TaTlS3 (space group Pnma, #62); HSE06+D3; calculated smallest direct band-gap energy E_g,dir 0.74 eV [expt.: optical gap = 0.78 eV (at an unstated temperature)]
ReCl3 (space group R-3m); rev-vdW-DF2; ΔE_f -0.82 eV atom⁻¹ [expt.: formation enthalpy = -264 kJ/mol, or -0.684 eV/atom (298 K)]